Simulation summary

Within GGA-PBEsol, CaScCu2Ga2 in P-3m1 is found to have a volume of 18 Å³/atom. AlSnSe3 in P-31m was studied in PBEsol+D3(BJ), where its volume equals 24 Å³/atom. Within SevenNet-0 (machine-learned potential), Ag2CdVTe4 in I-42m, no. 121 is found to have a volume of 33 Å³/atom. In the lab, SrAl2O4 (P21) shows a volume of 13.71 Å³/atom (diffraction). strontium monoaluminate in Pnma, no. 62 was studied in r²SCAN, where its volume equals 10 Å³/atom. Within rMS-RPBEl, BaGeAs2O8 in C2/m, no. 12 ((001)-plane biaxial strain: -2%) is found to have a volume of 14 Å³/atom. LaGd2Pb9 in P-3m1, no. 164 was studied in HISS, where its volume equals 29 Å³/atom. Within MS-B86bl, MgHg4Se2Te3 in I-4m2, no. 119 is found to have a volume of 32 Å³/atom. Within LDA, Al2CS in P-4m2, no. 115 is found to have a volume of 15 Å³/atom. Rb2PdOSe in Imm2 was studied in GGA-PBEsol, where its volume equals 23 Å³/atom. Within r²SCAN, ScZr2ZnCu2Al3 in Amm2, no. 38 is found to have a volume of 17 Å³/atom. Within AM05, Ba6S5Te in C2/m, no. 12 is found to have a volume of 34 Å³/atom. Within PET-OMat-S (machine-learned potential), Gd2B in R-3m, no. 166 is found to have a volume of 26 Å³/atom. InAl2NAs2 in P3m1, no. 156 ((0001)-plane biaxial strain: +1.5%) was studied in LDA, where its volume equals 20 Å³/atom. Within LAK, HfTaAg in P4/nmm, no. 129 is found to have a volume of 20 Å³/atom. Within rev-vdW-DF2, BaSrPt2Ge6 in Amm2, no. 38 (-0.5% uniaxial deformation along [001]) is found to have a volume of 22 Å³/atom. Cs2KInBr4 in P2/m, no. 10 (at 1.5 GPa) was studied in GGA-PBEsol, where its volume equals 37 Å³/atom. Al5PBi2Sb2 in R3m, no. 160 ((0001)-plane biaxial strain: +0.8%) was studied in PET-OMat-S (machine-learned potential), where its volume equals 30 Å³/atom. NbZr3C4 in Pmmm, no. 47 was studied in r²SCAN, where its volume equals 13 Å³/atom. Experiment gives unstrained InS (Pnnm) a volume of 23.29 Å³/atom (diffraction). indium(II) sulfide in Pnnm, no. 58 ((001)-plane biaxial strain: +1.6%) was studied in PET-MAD-S 1.6+D3(BJ) (machine-learned potential), where its volume equals 24 Å³/atom. Within GGA-PBEsol, Ca3GaO in Pm-3m, no. 221 ((001)-plane biaxial strain: +1.6%) (remark: doubtful: the k-mesh, or the interpolation on it, may be too coarse) is found to have a volume of 22 Å³/atom. Within PBEsol0, Cs2MoOF5 in I4mm (-1.2% biaxial strain in the (001) plane) is found to have a volume of 21 Å³/atom. MoOBr2I2 in C2/m, no. 12 was studied in rVV10, where its volume equals 28 Å³/atom. HfTi5N6 in P-6m2, no. 187 was studied in optB86b-vdW, where its volume equals 10 Å³/atom. Na2YGaS4 in I-4 was studied in PET-OMAD-S (machine-learned potential) (remark: doubtful: it relaxed to a cell whose proportions differ from the given one's by over 8%), where its volume equals 25 Å³/atom.